Computed values

Calculations on CsNaLiNiO2 (space group I-4m2, no. 119) with DFT (PBEsol) yield a theoretical density of 4.405 g cm⁻³, a mean NN distance of 2.168 Å, a cell parameter a of 4.446 Å, a unit-cell edge length c of 9.671 Å and a ⟨d_NN⟩ (Cs site, 22-fold coordination) of 3.356 Å. Calculations on Sc2InSe (space group P6_3/mmc, no. 194) with r2SCAN meta-GGA yield an E_form of -1.1 eV/atom. With evGW0@r²SCAN, we obtain for Rb4RuO4 (space group C2/m, no. 12) a theoretical E_gap of 2.6 eV. Calculations on AuCuTe (space group Cmcm, no. 63) with SOGGA11 yield an E_form of 0.0 eV/atom. Calculations on KInS2 (space group Pna2_1, no. 33) (biaxially strained by -1% in the (100) plane) with revPBE0 yield a theoretical smallest valence-to-conduction band gap at the same k-point of 3.983 eV. Calculations on Ni2Ru7 (space group Immm, no. 71) with AM05 yield an average DOS within approximately ±0.2 eV of the Fermi level of 1.188 states/eV per atom. Calculations on Nb4Ru4CN3 (space group P-1, no. 2) with rev-vdW-DF2 (remark: doubtful: it includes the strain energy of another functional's geometry) yield an E − E(I4mm ordering) of -6.013 meV per atom. Calculations on Co9AgCu2 (space group P-1) (-1.5% biaxial strain in the (001) plane, other dimensions held) with HSE06 hybrid DFT yield a total magnetic moment per atom of 1.5 μ_B/atom. With r²SCAN+SOC, we obtain for MgZr4N5 (space group Immm, no. 71) an average DOS within approximately ±0.2 eV of the Fermi level of 0.234 states/eV per atom. Calculations on FePd3 (space group P4/mmm) with rVV10 yield an average DOS within approximately ±0.4 eV of the Fermi level of 1.123 states/eV per atom, a maximum atom-resolved spin moment of 3.329 μ_B, a MAE per atom (> 0 for easy axis) of 0.012 meV per atom, a magnetocrystalline anisotropy energy per unit volume (positive values favor an easy axis) of 0.124 MJ/m³ and a μ_orb of the most magnetic element of 0.076 μ_B. When FePd3 (Cu3Au (L1_2) type, ordered, Pm-3m) is measured, the ordered moment is 3 μB (for Fe, extrapolated to 0 K, neutron diffraction and magnetization). Calculations on Ba2Pt3CuSn4 (space group P-4m2, no. 115) with DFT-LDA yield an average DOS within approximately ±0.2 eV of the Fermi level of 0.518 states/eV per atom. Calculations on BaSr2Hg4 (space group Immm, no. 71) with HSE06 hybrid DFT yield a cell volume per atom of 34 Å³ per atom. With r²SCAN+rVV10, we obtain for ordered TiAuAl0.5Ga0.5 (space group P-4m2, no. 115) a cell volume per atom of 18 Å³ per atom. Calculations on TaNi7 (space group I4/mmm, no. 139) with DFT (PBEsol) yield a cell volume per atom of 11 Å³ per atom. Calculations on SiO2 (silicon(IV) oxide) (space group P1, no. 1) with GW (G₀W₀@HSE06) yield a theoretical smallest valence-to-conduction band gap at the same k-point of 9.566 eV. Measurements on SiO2 (P42/mnm) find an optical gap of 8.75 eV (single crystal, 290 K, optical absorption threshold). With DFT-LDA, we obtain for ScTiFe2C (space group P4/mmm, no. 123) an E_form of -0.3 eV/atom. Calculations on GeSb2Te4 (space group R-3m) with LDA (VWN) yield an average DOS within approximately ±0.2 eV of the Fermi level of 0.328 states/eV per atom. With DFT-LDA, we obtain for B2 RuGa (space group Pm-3m, no. 221) (biaxially strained by -0.75% in the (001) plane) an average DOS within approximately ±0.2 eV of the Fermi level of 0.881 states/eV per atom and an avg. Fermi velocity v_F of 4.899 10⁵ m/s. Calculations on Mo2ZrSe5Te (space group P3m1) (on the lattice of Hf2ZrSe5Te) with rev-vdW-DF2 yield a theoretical E_gap of 0.0 eV. With HSE06 hybrid DFT, we obtain for InSnSb (space group I4mm, no. 107) a theoretical E_gap of 0.0 eV. With vdW-DF3-opt2, we obtain for ordered Ga0.5Al0.5As (space group Pmc2_1, no. 26) a cell volume per atom of 23 Å³ per atom. With DFT-LDA, we obtain for Ag3CuSe2 (space group R32, no. 155) an average DOS within approximately ±0.2 eV of the Fermi level of 0.063 states/eV per atom. With RS-DDH, we obtain for SrMgO4 (space group C2, no. 5) (biaxially strained by +1% in the (100) plane) a theoretical E_gap of 6.1 eV. With r2SCAN meta-GGA, we obtain for TiBi2FeO6 (space group R-3, no. 148) a cell volume per atom of 12 Å³ per atom. With PET-MAD-S 1.6 (machine-learned potential), we obtain for In2SbAsS6Se2 (space group P1, no. 1) a cell volume per atom of 29 Å³ per atom. With r²SCAN+rVV10, we obtain for ZrPt3Se5Te3 (space group P3m1, no. 156) (shear strain of +0.75% between the [11-20] and [1-100] directions) a mean NN distance of 2.633 Å, a shortest Se–neighbor distance in the first coordination shell of 2.533 Å and a maximum first-shell bond length around selenium of 2.567 Å. Calculations on YFe2 (space group Fd-3m, no. 227) with PBEsol+DMFT yield a theoretical E_gap of 0.0 eV. Calculations on BaSnZrTiO6 (space group P4mm, no. 99) with DFT (PBEsol) (remark: doubtful) yield a m_e* of 0.80 m0. With r2SCAN meta-GGA, we obtain for Ti5Mo4Ni (space group P4/mmm, no. 123) an E_form of -0.1 eV/atom. With r2SCAN meta-GGA, we obtain for ordered In0.6Al0.4P (space group C2/m, no. 12) (biaxially strained by +1.2% in the (001) plane) a cell parameter a of 12.69 Å, a lattice constant b of 3.788 Å, a unit-cell edge length c of 9.227 Å, a theoretical density of 4.796 g cm⁻³, a mean NN distance of 2.606 Å and a shortest Al–neighbor distance in the first coordination shell of 2.543 Å. With r2SCAN meta-GGA, we obtain for CaZn7O12 (space group Im-3, no. 204) an optical reflectivity at a wavelength of 589 nm of 62.62 %, a n at 589 nm of 0.971, an optical extinction coefficient at a wavelength of 589 nm of 2.551, a n at 193 nm of 1.584 and an optical extinction coefficient at a wavelength of 193 nm of 0.306. Calculations on BiAlBr6 (space group R-3) with r2SCAN meta-GGA yield a theoretical density of 5.023 g cm⁻³, a mean NN distance of 2.563 Å, a cell parameter a of 6.692 Å, a unit-cell edge length c of 18.29 Å and an average Br-site bond length (first coordination sphere) of 2.516 Å.